DFT results

Nb₂CuCS₂ in P3m1, No. 156, under 5 GPa pressure by PBEsol (remark: without LO-TO splitting) -> top optical phonon 665 cm⁻¹
CuPt-type InAlP₂ by PET-OMat-S+D3(BJ) (machine-learned potential) (remark: without LO-TO splitting) -> top optical phonon 424 cm⁻¹
Ti₂MoIr in Fm3̄m, No. 225 by r²SCAN (remark: without LO-TO splitting) -> top optical phonon 280 cm⁻¹
LaTaO4 in I41/amd, on the lattice of LaVO4 by r²SCAN (remark: without LO-TO splitting) -> top optical phonon 962 cm⁻¹ [experiment: unstrained LaTaO4 (P21/c): highest zone-centre phonon 832 cm⁻¹ (polycrystal, 97.5% dense, infrared reflectivity fit)]
SrZn5 in P6/mmm by PBEsol (remark: without LO-TO splitting) -> top optical phonon 217 cm⁻¹
TaS in P6̄m2, No. 187 by PET-OMAD-S (machine-learned potential) (remark: without LO-TO splitting) -> top optical phonon 362 cm⁻¹
PbB₂HfO₆ in R3̄, No. 148 by PBEsol (remark: without LO-TO splitting) -> top optical phonon 1236 cm⁻¹
Ga₅AlP₄As₂ in P3m1, No. 156, uniaxial strain ∥ [112̄0]: -2% by PET-OMat-S (machine-learned potential) (remark: without LO-TO splitting) -> top optical phonon 431 cm⁻¹
YAlSn in P6̄m2, No. 187 by PET-OMat-S (machine-learned potential) (remark: without LO-TO splitting) -> top optical phonon 305 cm⁻¹
Cd4Zn3S5Te2 in R3m, at 3 GPa by Stillinger-Weber (force field) (remark: without LO-TO splitting) -> top optical phonon 457 cm⁻¹
Sn₃HgSeTe₃ in Amm2, No. 38 by PET-MAD-S 1.6 (machine-learned potential) (remark: without LO-TO splitting) -> top optical phonon 148 cm⁻¹
MgPt3Se8 in R-3m by HSE06+D3(BJ) (remark: without LO-TO splitting) -> top optical phonon 288 cm⁻¹